Compound & Space group & System & expt. & Theory & Remark & Result \\
\hline
LaTiBiO6 & P312, #149 & - & - & SevenNet-l3i5 (machine-learned potential) & - & lowest optical phonon at the zone centre (negative if imaginary) 77.07 cm⁻¹ \\
cubic CsPbBr3 & Pm-3m & -3% uniaxial strain along [110] & unstrained CsPbBr3 (Pm-3m): volume 40.45 Å³/atom (diffraction) & PET-OMAD-S (machine-learned potential) & - & volume 40.3 Å³/atom \\
AgIn2Sn & R3m, #160 & - & - & SevenNet-l3i5 (machine-learned potential) & - & volume 26.4 Å³/atom \\
Ba2TiSnO6 & P4/mmm, #123 & - & - & DFT-PBE & doubtful: it includes the strain energy of another functional's geometry & formation energy -2.56 eV/atom \\
In2NP & P3m1, #156 & -0.8% equibiaxial strain in (10-10) & - & DFT-PBEsol & - & density of states within about 0.2 eV of the Fermi level 0.121 states/eV per atom; energy relative to the unstrained cell 1.122 meV/atom; mean in-plane stress, positive in tension -1.085 GPa \\
MgAl2ZrO6 & Imm2, #44 & - & - & DFT (LDA) & doubtful & mean electron effective mass 2.04 m_e \\
Fe2PCl & P3m1, #156 & lattice fixed to that of Co2PCl & - & DFT-PBE & - & density of states within about 0.2 eV of the Fermi level 0.710 states/eV per atom; spin polarisation near the Fermi level -74.84 %; largest spin moment on one atom 2.893 μB \\
AlN & P63/mmc, #194 & - & AlN (F-43m): smallest direct gap 5.93 eV (film, spectroscopic ellipsometry) & B3LYP & - & computed smallest direct gap 6.844 eV \\
ordered In0.25Ga0.75Sb & Amm2, #38 & - & - & DFT-PBE & - & volume 31.6 Å³/atom \\
Cd3ZnSe2Te2 & P3m1, #156 & -1.5% [0001] uniaxial strain & - & SevenNet-0 (machine-learned potential) & - & lowest optical phonon at the zone centre (negative if imaginary) 22.83 cm⁻¹ \\
K3SI & R3 & - & - & GW (G0W0 from PBE) & - & computed band gap 3.47 eV \\
ordered Sn0.25Si0.75O2 & P2/m, #10 & - & - & revPBE & - & computed band gap 2.26 eV \\
NbN & I41md & - & - & DFT (LDA) & without LO-TO splitting & highest zone-center phonon frequency 596 cm-1 \\
ReMoSe4 & - & sheet & - & DFT-PBEsol & - & mean distance to the nearest neighbour 2.504 Å; height between the outermost atoms 3.585 Å; lattice constant a 3.193 Å; lattice constant b 5.680 Å; mean distance from the Re site to its 6 nearest neighbours 2.510 Å \\
CuAu-type In0.5Ga0.5P & - & - & In0.5Ga0.5P (alloy, F-43m): highest zone-centre phonon 372 cm⁻¹ (infrared transmission) & DFT-PBE & without LO-TO splitting & highest zone-center phonon frequency 326 cm-1 \\
AgAuSe & Cmcm, #63 & lattice fixed to that of AgAuS & - & SevenNet-0 (machine-learned potential) & without LO-TO splitting & highest zone-center phonon frequency 199 cm-1 \\
Ba2Zr2N3F3 & Cm & on the lattice of Ba2Ti2N3F3 & - & DFT-PBE & - & mean distance to the nearest neighbour 2.198 Å; mean distance from the Zr site to its first shell of neighbours 2.074 Å \\
K2MnF4 & I4/mmm & - & ordered moment 4.5 μB (tetragonal, for Mn, neutron diffraction) & DFT (LDA) & - & largest spin moment on one atom 4.743 μB \\
LiBiO3 & R-3c, #167 & - & - & SevenNet-l3i5 (machine-learned potential) & - & volume 12.6 Å³/atom \\
NbMoS4 & - & two-dimensional structure & - & DFT (LDA) & - & density of states within about 0.2 eV of the Fermi level 0.483 states/eV per atom \\
MnZr2MoB8 & Pmmm, #47 & - & - & AM05 & - & net magnetic moment 0.26 μB/atom \\
ordered AlP0.5As0.5 & P3m1, #156 & +3.6% equibiaxial strain in (0001) & - & DFT-PBE & without LO-TO splitting & highest zone-center phonon frequency 392 cm-1 \\
Ca2AuN & Fm-3m, #225 & - & - & GW (G0W0 from PBE) & - & computed smallest direct gap 0.500 eV \\
ordered Sn0.25Ge0.75O & Pm, #6 & - & - & rev-vdW-DF2 & - & computed band gap 1.01 eV \\